Computed values

Crystal	Symmetry	Case	Theory	Remark	Result	measured
Ba2CrAsO6	Fm-3m	-	PBE+U	-	magnetic moment per atom 0.00 μB/atom	-
zinc-blende HgTe	-	+2.4% axial strain along [001] at fixed cross-section	Stillinger-Weber (force field)	without LO-TO splitting	maximum zone-center phonon frequency (no LO-TO splitting) 167 1/cm	HgTe (zinc blende, F-43m): highest zone-centre phonon 116 cm⁻¹ (film, 1.5 K, resonant Raman scattering)
SnGeAs₂	No. 156	-	PBE	doubtful: it includes the strain energy of another functional's geometry	formation energy 0.03 eV per atom	-
PbAl2HfO6	P4/mmm	at 6 GPa	HSE06@PBE	-	calculated energy band gap 3.45 eV	-
B2 PdAl	Pm-3m	-	LAK	-	atomic volume 14.8 A^3/atom	-
Mg2TiO4	Fd-3m	on the lattice of Mg2SiO4	PBE0	-	calculated energy band gap 7.30 eV	-
AsTaTe4	Cmmm	at 0.5 GPa	LDA	-	calculated energy band gap 0.00 eV	-
Hg	No. 191	+0.8% uniaxial strain parallel to [0001]	PBE	-	atomic volume 29.7 A^3/atom	unstrained Hg (P21/c): volume 45.13 Å³/atom (diffraction)
ZnSiN₂	No. 156	+3.6% biaxial (0001) strain at constant perpendicular cell length	LDA	-	total energy per atom referenced to zero strain 35.38 meV/atom; mean in-plane stress σ∥ (positive = tensile) 14.31 GPa	-
WMo₃SeTe₇	No. 6	+2.4% equibiaxial strain in (001)	vdW-DF2	-	calculated energy band gap 0.00 eV	-
MgHfSi	No. 194	-	PBEsol	-	calculated energy band gap 0.00 eV	-
InGaN2	P-4m2	-	vdW-DF2	without LO-TO splitting	maximum zone-center phonon frequency (no LO-TO splitting) 535 1/cm	-
CdPbSeTe	No. 25	-	PBE	without LO-TO splitting	maximum zone-center phonon frequency (no LO-TO splitting) 146 1/cm	-
CsLiCoF₄	No. 123	-	r²SCAN	-	atomic volume 16.0 A^3/atom	-
Ga₄NP₂As	No. 38	at 8 gigapascals	PET-OMat-S (machine-learned potential)	-	atomic volume 17.5 A^3/atom	-
WVSn2S8	C2/m	+1.5% uniaxial strain along [010]	PBEsol	-	DOS within ~0.4 eV of EF 0.468 states/eV per atom; total energy per atom referenced to zero strain 0.287 meV/atom; applied uniaxial stress (σ > 0 for tension) 0.441 GPa	-
GaS	-	2D form	PW91	without LO-TO splitting	maximum zone-center phonon frequency (no LO-TO splitting) 358 1/cm	-
Ge₃C	No. 8	-	PBE	-	formation energy 0.53 eV per atom	-
Zr₂NbHfSi₄	No. 6	-	r²SCAN	-	atomic volume 16.8 A^3/atom	-
NbWS₂Te₂	No. 156	-	rev-vdW-DF2	doubtful: it includes the strain energy of another functional's geometry	formation energy -0.58 eV per atom	-
LuTaO4	P2/c	+1.5% biaxial strain in the (001) plane	PET-OMAD-S (machine-learned potential)	-	atomic volume 12.7 A^3/atom	unstrained LuTaO4 (P2/c): volume 11.92 Å³/atom (diffraction)
Mn₆IrAu	No. 187	-	MACE-MPA-0 (machine-learned potential)	-	formation energy 0.00 eV per atom	-
CdBiSe₂Cl	-	2D form	HSE06@PBE	-	calculated energy band gap 1.45 eV	-
GeC	P63/mmc	-	rev-vdW-DF2	-	ρ 4.333 g/cm^3; ⟨dNN⟩ 1.866 angstrom; unit cell dimension a 3.232 angstrom; c-axis lattice parameter 7.172 angstrom; ⟨dNN⟩ (Ge site, 3-fold coordination) 1.866 angstrom	-
CoAgBr2	R3m	-	PBEsol	-	ρ 5.647 g/cm^3; ⟨dNN⟩ 2.443 angstrom; unit cell dimension a 3.932 angstrom; ⟨dNN⟩ (Co site, 4-fold coordination) 2.390 angstrom	-
Pt₃S₂Se₄	No. 8	-	PBE+D3(BJ)	-	formation energy -0.40 eV per atom	-
LaLuAl₂O₆	No. 121	at 6 gigapascals	PBE	-	volume change -2.919 %	-
CoPdCuIn	No. 216	using the CoNiCuIn cell parameters	LDA	-	⟨dNN⟩ 2.523 angstrom; ⟨dNN⟩ (Pd site, 8-fold coordination) 2.523 angstrom	-
L12 Cu3Au	Pm-3m	-	PBEsol	doubtful	ρ 12.62 g/cm^3	-
Sn2ZnO3	Cmm2	-	r²SCAN	-	atomic volume 17.7 A^3/atom	-
KCoGaF₆	No. 74	-	PBE+U	-	max. atomic spin moment ms 2.790 μ_B	-
LaGaO₃	No. 140	-	BLYP	doubtful: it includes the strain energy of another functional's geometry	formation energy -2.71 eV per atom	-